First-principles data

formula, symmetry, method, remark, result, expt.
hexagonal Th₇Rh₃, P6₃mc, RPBE, -, unit-cell parameter a 10.101 Å; c-axis lattice parameter 6.350 Å, "a = 10.028, c = 6.293 Å (diffraction)"
orthorhombic cesium lithium sulfate, Pnma, PBEsol, -, unit-cell parameter a 8.667 Å; lattice parameter b 5.447 Å; c-axis lattice parameter 9.566 Å, "a = 8.809, b = 5.449, c = 9.444 Å (diffraction, on the paper's own axes)"
baddeleyite-type hafnium oxide, -, vdW-DF2, -, unit-cell parameter a 5.238 Å; lattice parameter b 5.263 Å; c-axis lattice parameter 5.446 Å; β angle 99.30 deg, "a = 5.117, b = 5.175, c = 5.291 Å (on the paper's own axes)"
cubic lithium barium fluoride, Pm3̄m, r2SCAN+rVV10, -, unit-cell parameter a 3.960 Å, "a = 3.996 Å (inverse cubic perovskite, X-ray powder diffraction)"
Fe2P-type Pt₂Ge, P6̄2m, r2SCAN, -, unit-cell parameter a 6.724 Å; c-axis lattice parameter 3.558 Å, "a = 6.683, c = 3.527 Å (Fe2P type)"
rock-salt BaO, Fm-3m, BEEF-vdW, -, unit-cell parameter a 5.603 Å, a = 5.5 Å (fcc)
monoclinic KInS₂, C2/c, vdW-DF-cx, -, unit-cell parameter a 10.992 Å; lattice parameter b 10.994 Å; c-axis lattice parameter 15.057 Å; β angle 100.61 deg, -
δ-YH2, Fm-3m, MS2, -, unit-cell parameter a 5.188 Å, a = 5.199 Å (fluorite type)
sillenite-type bismuth silicon oxide, -, r2SCAN, -, unit-cell parameter a 10.147 Å, "a = 10.104 Å (cubic, 296 K)"
monoclinic Bi₄O₃(BO₃)₂, P2₁/c, r2SCAN0, -, unit-cell parameter a 11.059 Å; lattice parameter b 6.653 Å; c-axis lattice parameter 11.003 Å; β angle 91.11 deg, -
cubic silicon diarsenide, -, MS2, -, unit-cell parameter a 5.969 Å, a = 6.023 Å (diffraction)
wurtzite CdSe, P63mc, B3LYP, -, unit-cell parameter a 4.415 Å; c-axis lattice parameter 7.210 Å, "a = 4.3, c = 7.01 Å (wurtzite, 300 K)"
orthorhombic EuCdGeSe₄, Ama2, B3LYP, -, unit-cell parameter a 11.137 Å; lattice parameter b 11.029 Å; c-axis lattice parameter 6.834 Å, "a = 10.752, b = 10.627, c = 6.674 Å (293 K, X-ray diffraction, on the paper's own axes)"
L21 Ni₂NbGa, -, RPBE, -, unit-cell parameter a 6.034 Å, a = 5.958 Å (Cu2MnAl type)
hexagonal Sc₅Pb₃, P6₃/mcm, SCAN, -, unit-cell parameter a 8.464 Å; c-axis lattice parameter 6.170 Å, "a = 8.467, c = 6.158 Å (diffraction)"
LaCu2, P6/mmm, revTPSS, -, unit-cell parameter a 4.276 Å; c-axis lattice parameter 3.784 Å, "a = 4.346, c = 3.807 Å (AlB2 type, X-ray powder diffraction)"
β-Ge3N4, P63/m, r2SCAN+D4, -, unit-cell parameter a 8.024 Å; c-axis lattice parameter 3.074 Å, "a = 8.038, c = 3.074 Å (β)"
MnPSe3, R-3, revPBE, it relaxed far from the starting structure, unit-cell parameter a 6.463 Å; c-axis lattice parameter 28.602 Å, a = 6.38 Å
cubic Co₂TiGa, Fm3̄m, PBE0, -, unit-cell parameter a 5.880 Å, a = 5.85 Å
beta-germanium disulfide, P2₁/c, r2SCAN-L, -, unit-cell parameter a 6.787 Å; lattice parameter b 16.314 Å; c-axis lattice parameter 12.013 Å; β angle 91.26 deg, "a = 6.695, b = 16.037, c = 11.423 Å (monoclinic layered, single crystal, 300 K, single-crystal X-ray diffraction, on the paper's own axes)"
Nb5Ga3, I4/mcm, SCAN, -, unit-cell parameter a 10.307 Å; c-axis lattice parameter 5.029 Å, "a = 10.301, c = 5.06 Å (diffraction)"
CsCl-type TiFe, -, revTPSS, -, unit-cell parameter a 2.923 Å, "a = 2.978 Å (CsCl type, about 50 at% Fe)"
triclinic Tl₄Ta₂S₁₁, P1̄, BLYP, it relaxed far from the starting structure, unit-cell parameter a 8.624 Å; lattice parameter b 9.755 Å; c-axis lattice parameter 14.020 Å; unit-cell parameter α 72.17 deg; β angle 89.02 deg; lattice angle γ 83.74 deg, -
alpha-tungsten hexachloride, -, HSE06, -, unit-cell parameter a 6.837 Å; c-axis lattice parameter 18.104 Å, "a = 6.1, c = 16.71 Å (α)"
L12 ZrRh3, Pm-3m, BLYP, -, unit-cell parameter a 4.020 Å, a = 3.927 Å (Cu3Au type)
cubic europium titanate, -, PBE0, -, unit-cell parameter a 3.895 Å, a = 3.905 Å (cubic perovskite)
orthorhombic titanium monoboride, Pnma, optB88-vdW, -, unit-cell parameter a 6.114 Å; lattice parameter b 3.049 Å; c-axis lattice parameter 4.561 Å, "a = 6.14, c = 4.57 Å (polycrystal, Debye-Scherrer X-ray powder diffraction, on the paper's own axes)"
SnP2S6, R3, r2SCANh, -, unit-cell parameter a 6.052 Å; c-axis lattice parameter 20.311 Å, "a = 5.999, c = 19.424 Å (layered rhombohedral R3, hexagonal setting)"
Pb2MnO4, P-421c, HSE06+D3, -, unit-cell parameter a 12.686 Å; c-axis lattice parameter 5.072 Å, "a = 12.773, c = 5.142 Å (diffraction)"
cubic TmZn, Pm3̄m, LAK, -, unit-cell parameter a 3.549 Å, a = 3.514 Å (diffraction)
fluorite uranium dioxide, -, r2SCAN+D4, -, unit-cell parameter a 5.457 Å, a = 5.47 Å (cubic)
CsCuS6, P-1, HSEsol, -, unit-cell parameter a 7.174 Å; lattice parameter b 10.761 Å; c-axis lattice parameter 11.113 Å; unit-cell parameter α 74.85 deg; β angle 85.58 deg; lattice angle γ 78.16 deg, -